Computed values

When Sn substituting for Si (next to 4 Si and 4 Ti) in Ti3WSi8 in Pm (1 in 32) is calculated with PBE, the lattice parameter a is 3.569 Å, the unit-cell parameter b is 7.178 Å, the lattice constant c is 7.040 Å, the average distance from the dopant site to its 8 nearest neighbors is 2.696 Å and the ΔV/V (per-atom volumes) is 1.671 %.
We ran PBE on N replacing Si in Si3C5 in P-43m, No. 215 (1-in-12 replacement) (remark: doubtful) and found that its net magnetic moment of the simulation cell (spin only) is 0.182 μ_B and its highest spin moment of any atom is 0.004 μ_B.
When Cl replacing O in rutile stannic oxide (1-in-16 replacement) is calculated with PBEsol, the substitution energy is 3.23 eV.
When Pb3GeSi8 in Cm, No. 8 is calculated with MACE-MPA-0 (machine-learned potential), the cell volume per atom is 25.0 Å3/atom.
When a neutral Ge vacancy in half-Heusler TiPtGe in F-43m (24-atom cell) is calculated with PBE, the calculated HOMO-LUMO gap is 0.000 eV.
We ran PBEsol on ScAgGe in P-62m, No. 189 and found that its cell volume per atom is 17.8 Å3/atom.
When the cadmium hafnate(11-20) surface in R3c, No. 161 (8.3 Å slab) is calculated with r²SCANh, the calculated band gap is 3.53 eV.
We ran PBEsol on the In2GaAs2Sb(010) surface in Imm2, No. 44 (13.1 Å slab) and found that its electron affinity is 4.18 eV.
When a two-dimensional crystal of InTaS2Se2 in Pm, No. 6 (1 monolayer) is calculated with PBE+D3(BJ) (remark: doubtful), the electron affinity is 5.29 eV.
When CuAu-ordered In0.5Ga0.5Sb in P-4m2, No. 115 is calculated with HSE06 (remark: doubtful: it includes the strain energy of another functional's geometry), the mixing energy relative to InSb and GaSb in the F-43m structure is 16.50 meV/atom.
When Al replacing Si (site 5 of 11) in PbSi11 in P3m1, No. 156 (1-in-44 replacement) is calculated with PBEsol, the lattice parameter a is 3.911 Å, the lattice constant c is 19.43 Å, the average distance from the dopant site to its 4 nearest neighbors is 2.414 Å and the ΔV/V (per-atom volumes) is 0.734 %.
We ran PET-MAD-S 1.6 (machine-learned potential) on TiMoN2 in P-3m1, No. 164 and found that its cell volume per atom is 9.9 Å3/atom.
When the ordered Mg0.25Zn0.75S0.5Se0.5(11-20) surface in P3m1, No. 156 (8.0 Å slab) is calculated with PBE, the mean nearest-neighbour (NN) spacing is 2.368 Å, the slab thickness between the outermost nuclei is 6.768 Å and the minimum distance between any two atoms is 2.269 Å.
When a neutral N-on-Br antisite in ZnN4H8Br2 in C2/m, No. 12 (supercell of 30 atoms) is calculated with rSCAN, the net magnetic moment of the simulation cell (spin only) is 2 μ_B and the highest spin moment of any atom is 1.247 μ_B.
When NaLiGa2Te4 in I-4 is calculated with HSE06, the calculated band gap is 2.44 eV.
We ran PBEsol on the ordered W0.5Mo0.5(100) surface in Cmmm, No. 65 (9.4 Å slab) and found that its E_surf is 3.97 J/m2.
When a two-dimensional crystal of α-stannous oxide in P4/nmm, No. 129 (3 layers thick) is calculated with optB86b-vdW, the electron affinity is 3.94 eV. In the lab, SnO (P4/nmm) shows an electron affinity of 3.8 eV (printed film about 4 nm thick, UPS).
When the alpha-cristobalite silicon dioxide(001) surface in P41212, No. 92 (5.3 Å slab) is calculated with PBE, the valence band maximum below the vacuum level is 7.95 eV. Measurements on SiO2 (amorphous) find an ionisation energy of 9.4 eV.
When the B2 cobalt aluminide(110) surface (10.0 Å slab) is calculated with PBEsol, the mean nearest-neighbour (NN) spacing is 2.422 Å, the slab thickness between the outermost nuclei is 8.232 Å and the minimum distance between any two atoms is 2.380 Å.
We ran PET-OMAD-S (machine-learned potential) on the (100) surface of Ga3Al2Sb5 in Imm2 (6.5 Å film) and found that its E_surf is 0.56 J/m2.
We ran PET-OMAD-S (machine-learned potential) on HfNbZr4Ti2Si8 in Pm and found that its cell volume per atom is 16.3 Å3/atom.
When the BaSrNF(11-20) surface in R3m, No. 160 (5.8 Å slab) is calculated with PBE, the electron affinity is 1.80 eV.
When the chalcopyrite AGSe(110) surface (4.3 Å slab) is calculated with AM05, the valence band maximum below the vacuum level is 5.96 eV.
When Tl replacing Sn in PbSnTe2 in R-3m, No. 166 (Tl doping level: 25%) is calculated with PBEsol, the lattice parameter a is 4.496 Å, the lattice constant c is 22.06 Å, the average distance from the dopant site to its 6 nearest neighbors is 3.198 Å and the ΔV/V (per-atom volumes) is -0.339 %.
We ran PBEsol on ordered Mo0.5W0.5Si2 in Cmmm, No. 65 and found that its frequency of the lowest Γ-point optical mode (negative values denote imaginary frequencies) is 176.0 1/cm.
We ran HSE06@PBE on a two-dimensional crystal of ordered W0.5Mo0.5S1.5Se0.5 in Pm, No. 6 (2 layers thick) and found that its calculated minimum vertical band gap is 1.987 eV.
When 2H-WSSe is calculated with PBE+D3(BJ), the lattice parameter a is 3.216 Å, the lattice constant c is 12.44 Å, the crystal density is 8.794 g/cc, the mean nearest-neighbour (NN) spacing is 2.452 Å and the average layer spacing d_avg is 6.218 Å.
We ran LDA on Hf3TiSi2Ge2 in Fmmm and found that its electronic DOS in a window of about ±0.4 eV centered on the Fermi energy is 0.553 states/eV per atom.
When the α-PbO2-type germania(001) surface (9.6 Å slab) is calculated with RPBE, the calculated minimum vertical band gap is 2.470 eV. When bulk GeO2 (rutile, P42/mnm) is measured, the band gap is 4.68 eV.
When Cl replacing S (site 1 of 3) in ordered MoS1.5Se0.5 in P-3m1, No. 164 (1-in-18 replacement) is calculated with GFN1-xTB (tight binding) (remark: doubtful: it relaxed to a cell whose proportions differ from the given one's by over 8%), the calculated maximum bandgap in the neighbourhood of the Fermi energy is 0.210 eV and the calculated HOMO-LUMO gap is 0.000 eV. Experimentally, MoS1.5Se0.5 (alloy, P63/mmc) has an optical gap of 1.79 eV (1 layer, photoluminescence).
When the (010) surface of Hf3WO8 in Cmmm (3.5 Å film) is calculated with PBE, the E_surf is 1.13 J/m2.
We ran LDA on the Ti3Cu2Al(010) surface in Pmmn, No. 59 (4.2 Å slab) and found that its mean nearest-neighbour (NN) spacing is 2.529 Å, its slab thickness between the outermost nuclei is 2.777 Å and its minimum distance between any two atoms is 2.517 Å.